Computed values

When C16H8F6O6S2 (space group P-1) (at 0.5 gigapascals) is calculated with r2SCAN+rVV10, the calculated smallest direct gap is 2.074 eV.
When Ag6Co (space group R-3m) is calculated with vdW-DF2, the density of states within about 0.2 eV of the Fermi level is 0.481 states/eV per atom, the spin polarisation near the Fermi level is -43.79 % and the largest spin moment on one atom is 1.666 μB.
We ran LAK on hexagonal vanadium diboride and found that its volume is 7.9 Å³/atom. Experimentally, it has a volume of 7.93 Å³/atom (295 K, diffraction).
When SrTi3O7 (space group P21/m) (+2% uniaxial strain along [100]) is calculated with r2SCANh, the calculated smallest direct gap is 4.075 eV.
When B2PN (space group Cmm2) (ordered, space group Pmm2, 67% unlike pairs) is calculated with GFN1-xTB (tight binding), the volume is 12.7 Å³/atom.
We ran HSE06 hybrid DFT on Ba4PTe2Br (space group I4/mmm) and found that its formation energy is -1.88 eV/atom.
We ran r2SCAN meta-GGA on Li2CuSbS4 (space group Pc) (+2% biaxial strain in the (001) plane, other dimensions held) and found that its median energy of the optical transitions is 4.857 eV, its energy relative to the unstrained cell is 4.739 meV/atom and its mean in-plane stress, positive in tension is 1.871 GPa.
When Cd3ZnSe4 (space group R3m) is calculated with HSE06 hybrid DFT, the calculated smallest direct gap is 1.552 eV, the hole mass (harmonic mean over directions) is 0.284 m_e, the shear modulus (Hill average) is 18.33 GPa, the Young's modulus (Hill average) is 49.24 GPa, the elastic constant C11 is 79.83 GPa and the elastic constant C12 is 38.75 GPa.
We ran PET-MAD-S 1.6 (machine-learned potential) on Sn2Mo15Se19 (space group R-3c) ((0001) in-plane biaxial strain of -1%) (remark: without LO-TO splitting) and found that its highest zone-center phonon frequency is 274 cm-1.
We ran HSE06 hybrid DFT on CdCaOS (space group P63mc) (+0.5% uniaxial deformation along [0001]) and found that its lattice constant a is 3.845 Å, its lattice constant c is 12.37 Å, its density is 4.206 g/cm³, its mean distance to the nearest neighbour is 2.287 Å, its shortest distance from Ca to its first shell of neighbours is 2.340 Å and its longest distance from Ca to its first shell of neighbours is 2.340 Å.
When B2Al4N3As3 (space group Cm) is calculated with GGA-PBEsol, the density of states within about 0.4 eV of the Fermi level is 0.244 states/eV per atom.
When PdCa2H4 (space group I4/mmm) is calculated with DFT-LDA (remark: without LO-TO splitting), the highest zone-center phonon frequency is 1803 cm-1.
We ran MACE-MPA-0 (machine-learned potential) on Co3Fe3Mn2Hf4 (space group C2/m) (remark: without LO-TO splitting) and found that its highest zone-center phonon frequency is 296 cm-1.
When Ir6FeHf (space group Fm-3m) (lattice parameters set to HfTaIr6 values) is calculated with MS1, the net magnetic moment is 0.44 μB/atom.
When PdPtNiSi3 (space group P4mm) (at 20 gigapascals) is calculated with r2SCAN meta-GGA, the lattice constant a is 2.856 Å, the lattice constant c is 8.847 Å, the density is 10.23 g/cm³, the mean distance to the nearest neighbour is 2.467 Å and the mean distance from the Ni site to its 8 nearest neighbours is 2.383 Å.
We ran B3PW91 on BeHg3SeTe3 (space group Amm2) and found that its calculated smallest direct gap is 0.841 eV and its median energy of the optical transitions is 4.313 eV.
We ran GGA-PBEsol on Ta2PtO6 (space group P42/mnm) and found that its volume is 11.9 Å³/atom.
We ran r2SCAN+SOC on Lu8AsP3Sb4 (space group I4/mmm) and found that its formation energy is -1.39 eV/atom.
We ran GGA-PBEsol on CoNi2Sn3 (space group P-3m1) and found that its lowest optical phonon at the zone centre (negative if imaginary) is 56.67 cm⁻¹.
When Ru2NiAgAl6 (space group Amm2) is calculated with r2SCAN+rVV10, the calculated band gap is 0.00 eV.
We ran r2SCAN+SOC on AgGdO2 (space group P63/mmc) and found that its largest spin moment on one atom is 6.719 μB and its largest orbital moment on one atom, in size is 0.002 μB.
When Te2SeSO8 (space group Cm) (+0.5% uniaxial deformation along [010]) is calculated with MN15, the calculated band gap is 6.01 eV.
When C14H16Cl2N2O6 (space group P-1) ((100) in-plane biaxial strain of -2.4%) is calculated with rVV10, the energy relative to the unstrained cell is 1.022 meV/atom and the mean in-plane stress, positive in tension is -0.740 GPa.
We ran SevenNet-0 (machine-learned potential) on Ag4CuCo3 (space group P4/mmm) and found that its shear modulus (Hill average) is 31.85 GPa, its Young's modulus (Hill average) is 87.09 GPa, its elastic constant C11 is 208.7 GPa, its elastic constant C12 is 46.68 GPa, its elastic constant C13 is 83.14 GPa and its elastic constant C33 is 143.4 GPa.